Calculated properties

## lanthanum vanadium trioxide [Imma]
DFT (PBEsol) results
bulk modulus B: 189 GPa

## Br6CdSi [R-3]
WC results
calculated direct band gap: 1.017 eV

## C5H5FBrN [P21/m]
rVV10 results
remark: without LO-TO splitting
maximum zone-center phonon frequency (no LO-TO splitting): 3177 cm-1

## Co-Cu-In compound Co2Cu3In5 [P3m1], 8 GPa
DFT (r2SCAN) results
cell volume per atom: 16.3 A^3/atom

## Ce-Rh-In compound CeRhIn [P-62m]
PET-OMat-S (machine-learned potential) results
cell volume per atom: 22.1 A^3/atom

## barium bismuth arsenide (Ba3BiAs4) [Immm], +2.25% axial strain in the [001] direction
HISS results
remark: doubtful
D(E) averaged from about 0.2 eV below to about 0.2 eV above E_F: 0.184 states/eV per atom

## hafnium oxide (HfO3) [Cmcm], (010) biaxial strain, ε_∥ = +1%, ε_⊥ = 0
HSE06+D3(BJ) results
calculated energy gap: 5.27 eV

## copper gallium tin selenide (CuGaSnSe4) [Imma]
PET-OMat-S (machine-learned potential) results
Voigt–Reuss–Hill shear modulus: 23.37 GPa
VRH Young's modulus: 61.90 GPa
Poisson's ratio (Hill): 0.324
polycrystalline longitudinal sound velocity: 3.950 km/s
speed of sound (shear waves, polycrystal): 2.015 km/s
Debye temperature Θ_D from the average sound velocity: 235.0 K

## indium lead antimonide (InPbSb) [P63mc]
hybrid DFT (HSE06) results
D(E) averaged from about 0.2 eV below to about 0.2 eV above E_F: 0.275 states/eV per atom

## ordered Sr0.5Ca0.5MgCu2 [P4/mmm], +2% uniaxial deformation along [100], cell otherwise fixed
DFT (r2SCAN) results
average distance from each atom to its closest neighbor: 2.735 Å
minimum distance from Cu to its nearest neighbors: 2.457 Å
longest Cu–neighbour distance in the first coordination sphere: 2.776 Å

## tin nickel fluoride (Sn2NiF6) [P-3], alternating spin-up and spin-down (0001) planes
rVV10 results
highest spin moment of any atom: 1.674 Bohr magnetons
relative energy E_rel (FM-initialized state taken as zero): -0.12 meV per Ni atom

## Pt-Ag compound Pt3Ag5 [Cmmm]
DFT (PBEsol) results
formation enthalpy: 0.04 eV per atom

## Cs3Au2Cl3IBr [I-4m2]
DFT (PBEsol) results
calculated direct band gap: 1.151 eV

## scandium carbide (Sc3C2) [R-3m], 15 GPa
DFT (r2SCAN) results
relative change in volume ΔV/V_0: -14.04 %

## ordered MgBe2Se1.5Te1.5 [P3m1]
DFT (PBEsol) results
cell volume per atom: 22.6 A^3/atom

## tantalum sulfide (Ta9S8) [P1]
DFT (r2SCAN) results
calculated energy gap: 0.00 eV

## W-Ta compound WTa6 [I4/mmm]
r2SCAN+rVV10 results
D(E) averaged from about 0.2 eV below to about 0.2 eV above E_F: 1.127 states/eV per atom

## C2N2O6S2 [C2/c], 4.5 GPa
rVV10 results
remark: doubtful: the cell isn't fully relaxed
lowest zone-center optical phonon frequency (negative if imaginary): 74.91 cm-1

## Heusler Co2MnSi [Fm-3m], (111) in-plane biaxial strain of +1%
DFT (PBEsol) results
lattice constant a: 5.586 Å
theoretical density: 7.655 g/cm³
average distance from each atom to its closest neighbor: 2.391 Å
minimum distance from Mn to its nearest neighbors: 2.398 Å
longest Mn–neighbour distance in the first coordination sphere: 2.426 Å
strain perpendicular to the (111) plane: -0.573 %
observed: unstrained Co2MnSi (L21, Fm-3m): a = 5.654 Å (298 K)

## ordered InGaTe1.5Se1.5 [Cm], in the unit cell of In2Ga2Te3S3
HSE06+D3(BJ) results
calculated direct band gap: 1.084 eV

## wurtzite ZnS [P63mc]
hybrid DFT (HSE06) results
calculated energy gap: 3.36 eV
observed: band gap 3.87 eV

## AsGa6N2P3 [P3m1]
DFT (r2SCAN) results
cell volume per atom: 17.6 A^3/atom

## ordered SnCd3S3.5Se0.5 [P3m1]
DFT (PBEsol) results
median energy of optical excitations: 4.400 eV

## AsNa2PSi [Ima2]
PET-OMAD-S (machine-learned potential) results
Voigt–Reuss–Hill shear modulus: 14.93 GPa
VRH Young's modulus: 38.50 GPa
Poisson's ratio (Hill): 0.290
polycrystalline longitudinal sound velocity: 4.376 km/s
speed of sound (shear waves, polycrystal): 2.381 km/s
Debye temperature Θ_D from the average sound velocity: 279.3 K

## C2La6SbSn [Fm-3m]
HSE03 results
cell volume per atom: 28.1 A^3/atom

## BaCdHN [P63mc]
WC results
orientationally averaged effective hole mass (harmonic average): 1.128 mₑ
median energy of optical excitations: 3.984 eV

## Ba-Ir-Rh-In compound BaIrRh2In4 [R-3m]
hybrid DFT (HSE06) results
formation enthalpy: -0.47 eV per atom

## tungsten ruthenium boride (W2RuB2) [P4/mbm]
DFT-LDA results
D(E) averaged from about 0.2 eV below to about 0.2 eV above E_F: 0.629 states/eV per atom

## D019 Co3W [P63/mmc], (0001) in-plane biaxial strain of +1.2%
EAM (force field) results
cell volume per atom: 12.3 A^3/atom
observed: unstrained Co3W (P63/mmc): volume 11.69 Å³/atom (diffraction)

## Mn2NiAl3 [P4/mmm]
MACE-MPA-0 (machine-learned potential) results
lowest zone-center optical phonon frequency (negative if imaginary): 126.0 cm-1

## O5Pr2S2Zr2 [I4/mmm], (001) biaxial strain, ε_∥ = +3%, ε_⊥ = 0
DFT (PBEsol) results
calculated energy gap: 0.00 eV

## Al6BN8Sc [P3m1]
DFT (PBEsol) results
calculated direct band gap: 3.005 eV